{"formula": "monoclinic KLiTaNbO6", "sg": "C2, #5", "xc": "DFT (PBE)", "E_form [eV/atom]": -2.6}
{"formula": "monoclinic LiNbO3 (LN)", "sg": "C2/m, #12", "xc": "DFT-LDA", "E_form [eV/atom]": -2.9, "observed": "LiNbO3 (rhombohedral, R3c): formation enthalpy = -1342 kJ/mol, or -2.782 eV/atom (powder, 298 K, oxide melt solution calorimetry with thermochemical cycle)"}
{"formula": "tetragonal TiTaNb5N7", "sg": "I4mm, #107", "xc": "DFT (PBEsol)", "DOS near E_F (about ±0.4 eV) [states/eV per atom]": 0.448}
{"formula": "trigonal LaLuY2O6", "sg": "P3m1, #156", "xc": "WC", "theoretical band gap E_g [eV]": 3.9}
{"formula": "trigonal Ti3Mo3C4Si2", "sg": "P3m1, #156", "case": "-0.8% biaxial strain in the (0001) plane", "xc": "DFT (PBEsol)", "out-of-plane strain ε_⊥ for the (0001) orientation [%]": 0.755}
{"formula": "tetragonal Co2ZrSi2", "sg": "I4/mmm, #139", "case": "+1.5% uniaxial strain along [001]", "xc": "PET-OMAD-S (machine-learned potential)", "strain energy E_s [meV/atom]": 2.204, "tension-positive uniaxial stress [GPa]": 3.621}
{"formula": "AlPS2Te2", "sg": "C2", "xc": "GW (G0W0@PBE)", "theoretical band gap E_g [eV]": 1.4}
{"formula": "tetragonal CoNiIn2", "sg": "P4/mmm, #123", "case": "+2% biaxial strain in the (100) plane", "xc": "DFT (PBE)", "magnetization M [Bohr magnetons per atom]": 0.1}